Calculated properties

Q: What does DFT-PBEsol give for Mg5Co9P7 (P-6) (-1% uniaxial strain along [0001])?
A: The lattice constant a is 9.120 Å, the lattice constant c is 3.535 Å, the density is 5.666 g/cm³, the mean distance to the nearest neighbour is 2.275 Å, the shortest distance from Mg to its first shell of neighbours is 2.471 Å and the longest distance from Mg to its first shell of neighbours is 3.162 Å.

Q: What does DFT-PBE give for trigonal Mn₃HgTe₄ (P3̄m1) (ferromagnetically ordered)?
A: The lattice constant a is 4.091 Å, the lattice constant c is 14.46 Å, the density is 6.940 g/cm³ and the mean distance to the nearest neighbour is 2.868 Å.

Q: What does HSE06@PBE give for AlB2N3 (Cmc21) (+1.6% biaxial strain in the (010) plane)?
A: The calculated band gap is 6.11 eV.

Q: What does DFT-PBEsol give for GeSiO4 (Imm2)?
A: The energy relative to the P-421m order is 4.739 meV/atom.

Experimentally, GeTe (R3m) has a transverse speed of sound of 1.74 km/s (polycrystal, 300 K, resonant ultrasound). Experimentally, GeTe (rhombohedral, R3m) has a Poisson's ratio of 0.25 (ceramic, 300 K, derived from ultrasonic sound velocities), a longitudinal speed of sound of 3.384 km/s (ceramic, 300 K, ultrasonic flaw detector) and a Debye temperature of 215.3 K (ceramic, 300 K, from elastic constants, derived from ultrasonic sound velocities).
Task: estimate the DFT-PBE result for cubic GeTe.
Answer: Poisson's ratio (Hill average) 0.169, longitudinal speed of sound in a polycrystal 4.131 km/s, transverse speed of sound in a polycrystal 2.608 km/s and elastic Debye temperature 284.9 K

Q: What does DFT-PBEsol give for monoclinic In₂GeSiO₇ (Cm) (+4.5% [001]/[010] shear strain)?
A: The mean electron effective mass is 0.30 m_e.

Task: estimate the PET-OMat-S (machine-learned potential) result for tetragonal Al₄AgPd (P4/mmm) (remark: without LO-TO splitting).
Answer: highest zone-center phonon frequency 313 cm-1

Measurements on unstrained GaP0.5As0.5 (alloy, F-43m) find a band gap of 2.05 eV.
Task: estimate the HSE06@PBE result for CuPt-ordered Ga2PAs (R3m) (+3% uniaxial strain along [0001]).
Answer: calculated band gap 1.18 eV

Experiment gives ZrSi (phase not stated) a formation enthalpy of -0.802 eV/atom (298 K).
Task: estimate the DFT-PBE result for orthorhombic ZrSi (Cmcm) (remark: doubtful: it includes the strain energy of another functional's geometry).
Answer: formation energy -0.50 eV/atom

When GeSe (orthorhombic, Pnma) is measured, the density is 5.6 g/cm³ (298 K).
Q: What does rev-vdW-DF2 give for hexagonal GeSe (P6₃mc)?
A: The density is 4.409 g/cm³, the mean distance to the nearest neighbour is 2.613 Å, the lattice constant a is 4.754 Å, the lattice constant c is 5.836 Å and the shortest distance from Ge to another atom is 2.613 Å.

Task: estimate the r²SCAN+D3(BJ) result for monoclinic Sn₂ZrS₆ (C2/m) (under biaxial strain of -2.25% in the (001) plane).
Answer: hole mass (harmonic mean over directions) 0.522 m_e, energy relative to the unstrained cell 12.21 meV/atom and mean in-plane stress, positive in tension -3.834 GPa

When ZnAg (Pm-3m) is measured, the volume is 15.72 Å³/atom (diffraction).
Q: What does DFT (r2SCAN) give for beta′-ZnAg?
A: The volume is 15.5 Å³/atom.

Task: estimate the DFT (r2SCAN) result for cubic PbIn (Pm3̄m).
Answer: density of states within about 0.2 eV of the Fermi level 0.478 states/eV per atom, mean Fermi velocity 13.50 10⁵ m/s, elastic constant C11 35.34 GPa, elastic constant C12 45.48 GPa and elastic constant C44 10.13 GPa

Q: What does DFT-PBEsol give for LiLu4AlS8 (F-43m)?
A: The mean electron effective mass is 0.39 m_e.

In experiments on PbS0.5Se0.5 (alloy, Fm-3m), the band gap is 0.33 eV (300 K).
Q: What does DFT (LDA) give for Pb2SSe (P3m1)?
A: The calculated band gap is 1.02 eV.

Task: estimate the MACE-MPA-0 (machine-learned potential) result for trigonal PdFe₅ (P3̄m1) (remark: without LO-TO splitting).
Answer: highest zone-center phonon frequency 194 cm-1

Task: estimate the DFT-PBE result for trigonal Al₂InP₃ (P3m1) (pressure: 8 GPa).
Answer: change in volume -8.556 %

Task: estimate the PET-OMAD-S+D3(BJ) (machine-learned potential) result for a two-dimensional (2D) nanosheet of BiSbTe₃ (in-plane ε_xx = ε_yy = +3%).
Answer: energy relative to the unstrained cell 9.677 meV/atom and mean in-plane stress, positive in tension 1.590 N/m

Q: What does PET-OMAD-S (machine-learned potential) give for orthorhombic Ga (Cmce) ((001) in-plane biaxial strain of -4.5%, no out-of-plane cell relaxation)?
A: The energy relative to the unstrained cell is 37.92 meV/atom and the mean in-plane stress, positive in tension is -7.988 GPa.

Task: estimate the DFT-PBEsol result for Fe4Co5Pt (Cmmm) (+1% uniaxial strain along [001], other dimensions held).
Answer: mean distance to the nearest neighbour 2.408 Å, shortest distance from Fe to its first shell of neighbours 2.381 Å and longest distance from Fe to its first shell of neighbours 2.851 Å

Q: What does PET-OMat-S (machine-learned potential) give for MnCoAs (P4/nmm)?
A: The shear modulus (Hill average) is 56.46 GPa, the Young's modulus (Hill average) is 142.5 GPa, the elastic constant C11 is 156.8 GPa, the elastic constant C12 is 25.29 GPa, the elastic constant C13 is 82.98 GPa and the elastic constant C33 is 280.1 GPa.

Q: What does DFT-PBEsol give for GaAl3N4 (P-43m) (at 8 GPa)?
A: The lattice constant a is 4.355 Å, the density is 4.157 g/cm³, the mean distance to the nearest neighbour is 1.879 Å, the shortest distance from Ga to its first shell of neighbours is 1.926 Å, the longest distance from Ga to its first shell of neighbours is 1.926 Å and the change in volume is -3.671 %.

Task: estimate the MACE-MPA-0 (machine-learned potential) result for rutile-type VF₂ (under biaxial strain of +1% in the (001) plane).
Answer: energy relative to the unstrained cell 0.846 meV/atom and mean in-plane stress, positive in tension 1.013 GPa

Task: estimate the SevenNet-l3i5 (machine-learned potential) result for a two-dimensional (2D) nanosheet of TiSeTe.
Answer: mean in-plane Young's modulus of the sheet 34.42 N/m

Q: What does PET-OMat-S (machine-learned potential) give for monoclinic Ru₃OsAs₈ (C2/m)?
A: The formation energy is -0.32 eV/atom.

Task: estimate the TPSS result for trigonal MoHfCN (P3m1) (under biaxial strain of +3% in the (0001) plane).
Answer: density of states within about 0.2 eV of the Fermi level 0.493 states/eV per atom and mean Fermi velocity 3.807 10⁵ m/s

Q: What does DFT-PBE give for orthorhombic Zn₃MgS₄ (Amm2)?
A: The formation energy is -0.96 eV/atom.

Q: What does DFT-PBE give for ZnSiN2 (P3m1) (+2.25% biaxial strain in the (0001) plane, other dimensions held) (remark: without LO-TO splitting)?
A: The highest zone-center phonon frequency is 952 cm-1.

Task: estimate the HSE06@PBE result for orthorhombic Si₂N₂O (Cmc2₁) (under biaxial strain of +3% in the (100) plane).
Answer: calculated smallest direct gap 6.158 eV

Task: estimate the DFT (r2SCAN) result for orthorhombic VTa₂ZrN₄ (Cmmm) (pressure: 3 GPa) (remark: doubtful).
Answer: largest spin moment on one atom 0.000 μB

Task: estimate the DFT (LDA) result for a two-dimensional (2D) nanosheet of ZrNBr (in-plane ε_xx = ε_yy = +2%).
Answer: mean electron effective mass 0.62 m_e

Task: estimate the optB88-vdW result for trigonal ZrSSe (P3m1) (remark: without LO-TO splitting).
Answer: highest zone-center phonon frequency 302 cm-1